Crystal  Symmetry  System  expt.  Method  Theoretical band gap E$_{g}$ [eV]
silver tricyanomethanide  Ima2  sheet, 2 monolayers  -  r2SCAN+D4  3.51
tungsten dinitride  P6$_{4}$22  (11$\bar{2}$0)-oriented surface, 6.8 Å slab  -  HSE06  0.00
NbAs2  C2/m  (100) surface, 8.1 Å film  bulk NbAs2 (C2/m): band gap = 0 eV (a metal, no gap)  r2SCAN  0.00
Mo$_{2}$AlC  R3m  (11$\bar{2}$0)-oriented surface, 7.5 Å slab  -  HISS  0.00
AgInTiS$_{3}$  -  (010) film, thickness t ≈ 8 Å (ordered-cell indices)  -  HSE06  0.00
ZrGe3  -  (001) film, about 10 Å thick, with Y for the outermost Zr  -  HSE06  0.00
Ca$_{2}$PdCuAl$_{4}$  Amm2  -  -  HISS  0.00
USeO$_{5}$  P2$_{1}$/m  sheet, 2 monolayers  -  HSE06+D3(BJ)  4.15
TiV  P4/nmm  (001)-oriented surface, 6.4 Å slab  -  HSE06  0.00
BaRh$_{2}$Zn$_{2}$  I4/mmm  (100)-oriented surface, 4.5 Å slab  -  r2SCAN  0.00
Ge3Si2  Imm2  -  Si0.4Ge0.6 (alloy, amorphous): optical gap = 1.41 eV (film, hydrogenated alloy)  HSE06  0.93
Nb$_{2}$RhCo$_{2}$  P4/mbm  (100)-oriented surface, 13.5 Å slab  -  HSE06  0.00
In2SeS  P63mc  sheet, 1 layer  -  r2SCAN+D3(BJ)  2.13
KPbP  P6$_{3}$mc  -  -  HSE06  0.89
SrCaSe$_{3}$S  Aem2  -  -  GLLB-SC  1.49
Nb2TaVGe4Sb4  I4mm  -  -  LAK  0.00